DFT results

GGA-PBE gives a freestanding sheet of CrSe2 (on the lattice of VSe2) a work function Φ of 5.30 eV.
DFT-LDA predicts that AuCrO2 (C2/m) has a magnetic moment per atom of 0.00 Bohr magnetons per atom.
GGA-PBEsol predicts that HfZr3N4 (P-6m2) (-1.5% biaxial strain in the (0001) plane) has a V/N of 11.4 Å³/atom.
GFN1-xTB (tight binding) predicts that WZ GaAs has a V/N of 24.1 Å³/atom. Experimentally, GaAs (F-43m) has a volume of 22.59 Å³/atom (diffraction).
GGA-PBEsol predicts that PbCdSe2 (Cm) (remark: doubtful) has a mh* (harmonic average over directions) of 0.348 m0.
r²SCAN gives a freestanding sheet of AlBSb2 an electron affinity (EA) of 4.09 eV.
PET-OMAD-S (machine-learned potential) gives ordered Si0.5Ge0.5 (Pmma) a G_Hill of 45.08 GPa and a Hill-averaged Young's modulus of 113.0 GPa.
r2SCAN+D3(BJ) predicts that ordered W0.25Mo0.75Se0.75Te1.25 (Pm) (-3% biaxial strain in the (001) plane) has a unit-cell parameter a of 5.907 Å, a lattice parameter b of 3.313 Å, a c of 14.15 Å, a volumetric mass density of 8.072 g cm⁻³, an avg. NN distance rNN of 2.636 Å and a minimum distance from Mo to its nearest neighbors of 2.584 Å.
r²SCAN gives HfTaCN (R3m) a formation enthalpy of -1.31 eV/atom.
GGA-PBE gives alpha-GeTe (-1.6% biaxial strain in the (0001) plane) a min. optical phonon freq. at Γ (imag. as negative) of 105.4 cm⁻¹.
GFN1-xTB (tight binding) gives 3R-MoS2 (R3m) (remark: doubtful: it relaxed to a cell whose proportions differ from the given one's by over 8%) a G_Hill of 26.10 GPa, a Hill-averaged Young's modulus of 67.23 GPa, an elastic constant C11 of 151.0 GPa, an elastic constant C12 of 44.09 GPa and an elastic constant C13 of 12.33 GPa. Experimentally, MoS2 (phase not stated) has a Young's modulus of 270 GPa (ultrathin 2D layer).
GGA-PBE gives InGaAlP3 (Cm) (+1.5% biaxial strain in the (100) plane, other dimensions held) a mh* (harmonic average over directions) of 0.215 m0, an elastic strain energy of 5.223 meV atom⁻¹ and a mean in-plane stress σ∥ (positive = tensile) of 2.470 GPa.